Q: What does SevenNet-l3i5 (machine-learned potential) give for Y2HfP3 (I4/mmm, #139)?
A: The bulk elastic modulus is 100 GPa.

Q: What does PET-OMat-S (machine-learned potential) give for Mg2Pd2Ag3Au9 (C2, #5)?
A: The bulk elastic modulus is 115 GPa.

Task: estimate the MACE-MPA-0 (machine-learned potential) result for Sr2CaSe3 (Cmcm, #63).
Answer: bulk elastic modulus 41 GPa

Q: What does DFT-PBEsol give for FeCoNi3 (Cm, #8)?
A: The bulk elastic modulus is 226 GPa.

Q: What does DFT-PBEsol give for BeZn3Te3S (R3m, #160)?
A: The bulk elastic modulus is 58 GPa.

Q: What does PET-MAD-S 1.6 (machine-learned potential) give for BiSb3Si6S18 (P3, #143)?
A: The bulk elastic modulus is 19 GPa.

Q: What does DFT-PBEsol give for MgWRh2 (P4/mmm)?
A: The bulk elastic modulus is 180 GPa.

Q: What does PET-OMAD-S (machine-learned potential) give for Y2Pd2Ga (P4/mbm)?
A: The bulk elastic modulus is 91 GPa.

Q: What does MACE-MPA-0+D3(BJ) (machine-learned potential) give for Na3Sr3P2Sb (P-62m, #189)?
A: The bulk elastic modulus is 40 GPa.

Task: estimate the PET-OMat-S (machine-learned potential) result for CrRu2 (P63/mmc).
Answer: bulk elastic modulus 271 GPa

Task: estimate the SOGGA11 result for cobalt digermanide (Fm-3m, #225).
Answer: bulk elastic modulus 121 GPa

Q: What does DFT-PBEsol give for ordered Pt3Ge1.5Si0.5 (Amm2, #38)?
A: The bulk elastic modulus is 199 GPa.

Q: What does DFT-r2SCAN give for NbRh3In2 (P4/mmm, #123)?
A: The bulk elastic modulus is 188 GPa.

Q: What does DFT-HSE06 give for Hf4Zr2CO2 (C2/m, #12)?
A: The bulk elastic modulus is 177 GPa.

Q: What does PET-MAD-S 1.6+D3(BJ) (machine-learned potential) give for Mg2Ta4Se3S5 (Pm, #6)?
A: The bulk elastic modulus is 83 GPa.

Q: What does PET-OMat-S (machine-learned potential) give for Ba2SbSnP (P21/m, #11) (remark: doubtful: it relaxed to a cell whose proportions differ from the given one's by over 8%)?
A: The bulk elastic modulus is 25 GPa.

Task: estimate the GFN1-xTB (tight binding) result for TaMo3Se8 (Pmm2, #25).
Answer: bulk elastic modulus 49 GPa

Q: What does DFT-PBEsol give for YAgCuIn (F-43m)?
A: The bulk elastic modulus is 93 GPa.

Task: estimate the DFT-PBEsol result for YHfNi (P4/nmm, #129).
Answer: bulk elastic modulus 93 GPa

Q: What does DFT (LDA) give for PdTl2F6 (P-3m1, #164)?
A: The bulk elastic modulus is 46 GPa.

Q: What does PET-OMAD-S (machine-learned potential) give for MgPbSnSe3 (P3m1, #156)?
A: The bulk elastic modulus is 53 GPa.

Task: estimate the DFT-r2SCAN result for distrontium stannate (Fddd, #70).
Answer: bulk elastic modulus 78 GPa
In experiments on Sr2SnO4 (I4/mmm), the bulk modulus is 122 GPa (powder, synchrotron XRD in a diamond anvil cell).

Task: estimate the rVV10 result for Sc3CF3 (R-3, #148).
Answer: bulk elastic modulus 72 GPa

Task: estimate the PET-OMat-S (machine-learned potential) result for Cs2AsP2 (C2/m, #12).
Answer: bulk elastic modulus 12 GPa